Computed values

We ran revTPSS on trigonal copper aluminum oxide (CuAlO₂) in P3m1 (remark: doubtful) and found that its near-Fermi-level density of states (DOS, window half-width ≈ 0.2 eV) is 0.245 states/eV per atom.

When monoclinic TaVMoSi₆ in P2 (under 1.5 GPa pressure) is calculated with PW91, the near-Fermi-level density of states (DOS, window half-width ≈ 0.2 eV) is 0.402 states/eV per atom.

In the lab, unstrained MnO2 (rutile, P42/mnm) shows an ordered moment of 2.34 μB (for Mn, neutron scattering). When beta-manganese dioxide (uniaxial strain ∥ [001]: +1%) is calculated with DFT (PBEsol), the near-Fermi-level density of states (DOS, window half-width ≈ 0.2 eV) is 0.237 states/eV per atom, the largest on-site spin moment is 2.443 Bohr magnetons, the strain-induced change in total energy is 0.911 meV per atom and the tension-positive uniaxial stress is 3.590 GPa.

Experiment gives unstrained CoNi (alloy, Fm-3m) an ordered moment of 1.8 μB (for Co, neutron diffuse scattering). We ran DFT (PBEsol) on CoNi in P4/mmm (+1.5% biaxial strain in the (001) plane, other dimensions held) and found that its near-Fermi-level density of states (DOS, window half-width ≈ 0.2 eV) is 1.221 states/eV per atom, its spin polarization near EF is -73.21 %, its largest on-site spin moment is 1.669 Bohr magnetons and its mean in-plane stress σ∥ (positive = tensile) is 7.143 GPa.

When WMo in Cmmm (-1.5% biaxial strain in the (001) plane) is calculated with DFT (PBEsol), the near-Fermi-level density of states (DOS, window half-width ≈ 0.2 eV) is 0.535 states/eV per atom, the average electron speed at the Fermi level is 7.913 10⁵ m/s and the mean in-plane stress σ∥ (positive = tensile) is -8.331 GPa.

We ran optB88-vdW on monoclinic Ta₂NbW₂C₅ in C2/m (uniaxial strain ∥ [001]: +1.5%) and found that its near-Fermi-level density of states (DOS, window half-width ≈ 0.2 eV) is 0.417 states/eV per atom.

We ran vdW-DF-cx on rhombohedral CaZrPd₄Bi₂ in R-3m and found that its near-Fermi-level density of states (DOS, window half-width ≈ 0.2 eV) is 0.243 states/eV per atom.

We ran DFT (PBE) on Fe2GeSi in P21 (at 4.5 GPa) and found that its near-Fermi-level density of states (DOS, window half-width ≈ 0.2 eV) is 0.868 states/eV per atom, its spin polarization near EF is -55.21 % and its largest on-site spin moment is 1.065 Bohr magnetons.

When tetragonal TiCrN₂ in P4/mmm is calculated with optB86b-vdW, the near-Fermi-level density of states (DOS, window half-width ≈ 0.2 eV) is 0.379 states/eV per atom, the average electron speed at the Fermi level is 5.028 10⁵ m/s, the spin polarization near EF is -4.26 % and the largest on-site spin moment is 2.286 Bohr magnetons.

When hexagonal BaCuBi in P6₃/mmc (under 1 GPa pressure) is calculated with DFT (PBEsol), the near-Fermi-level density of states (DOS, window half-width ≈ 0.2 eV) is 0.158 states/eV per atom.

When orthorhombic WGeSi in Cmcm (uniaxial strain ∥ [100]: +1.6%) is calculated with DFT-LDA (remark: doubtful), the near-Fermi-level density of states (DOS, window half-width ≈ 0.2 eV) is 0.149 states/eV per atom.

We ran DFT (PBEsol) on Mn3AgZn2 in Cmmm and found that its near-Fermi-level density of states (DOS, window half-width ≈ 0.2 eV) is 0.913 states/eV per atom, its spin polarization near EF is -58.14 % and its largest on-site spin moment is 3.202 Bohr magnetons.

We ran WC on NbC in P63/mmc and found that its near-Fermi-level density of states (DOS, window half-width ≈ 0.2 eV) is 0.468 states/eV per atom and its average electron speed at the Fermi level is 5.754 10⁵ m/s.

When hexagonal ordered MnSe₀.₅Te₀.₅ in P-6m2 ((11-20) biaxial strain, ε = -0.5%) is calculated with BLYP (remark: doubtful), the near-Fermi-level density of states (DOS, window half-width ≈ 0.2 eV) is 0.118 states/eV per atom.

We ran rSCAN on orthorhombic TiTa in Cmmm (uniaxial strain ∥ [100]: +1.2%) and found that its near-Fermi-level density of states (DOS, window half-width ≈ 0.2 eV) is 1.706 states/eV per atom and its average electron speed at the Fermi level is 3.535 10⁵ m/s.

We ran r2SCAN meta-GGA on Ta5NbC3 in Cm (-3% biaxial strain in the (100) plane) and found that its near-Fermi-level density of states (DOS, window half-width ≈ 0.2 eV) is 0.214 states/eV per atom, its strain-induced change in total energy is 43.67 meV per atom and its mean in-plane stress σ∥ (positive = tensile) is -17.67 GPa.